Rb3AgSe2 (R-3c) was studied in r2SCAN+rVV10, where its compression modulus equals 18 GPa.
Within DFT (r2SCAN), CaMg5Zn2 (Immm, #71) is found to have a compression modulus of 40 GPa.
La2AgGa10 (I4/mmm, #139) was studied in DFT (r2SCAN), where its compression modulus equals 75 GPa.
Sc2ZrInB (P4/mmm, #123) was studied in DFT (r2SCAN), where its compression modulus equals 95 GPa.
Within r2SCAN+rVV10, C24H27N3O8SZn (P1, #1) is found to have a compression modulus of 19 GPa.
Within DFT (r2SCAN), LaCoRuP2 (I-4m2, #119) is found to have a compression modulus of 133 GPa.
Within DFT (r2SCAN), YMgZn11 (C2/m) is found to have a compression modulus of 85 GPa.
barium tungstate (I4_1/amd, #141) was studied in DFT (r2SCAN), where its compression modulus equals 57 GPa. As measured, BaWO4 (scheelite, I41/a) has a bulk modulus of 52 GPa (300 K, powder x-ray diffraction under pressure).
antifluorite dirhodium phosphide was studied in DFT (r2SCAN), where its compression modulus equals 247 GPa.
Sr2SnMoO6 (P2_1/c, #14) was studied in DFT (r2SCAN), where its compression modulus equals 169 GPa.
Mg2Zn2Ga3 (C2/m, #12) was studied in DFT (r2SCAN), where its compression modulus equals 62 GPa.
Fe2IrPt9 (P4/mmm, #123) was studied in DFT (r2SCAN), where its compression modulus equals 262 GPa.
Within DFT (r2SCAN), ErAu2 (I4/mmm, #139) is found to have a compression modulus of 116 GPa.
Within DFT (r2SCAN), Mg3PtGa3Si2 (P-62m, #189) is found to have a compression modulus of 90 GPa.
Within DFT (r2SCAN), NdGeSi (Imma, #74) is found to have a compression modulus of 77 GPa.
Within r2SCAN+rVV10, Cu3SiTe4 (I-42m, #121) is found to have a compression modulus of 64 GPa.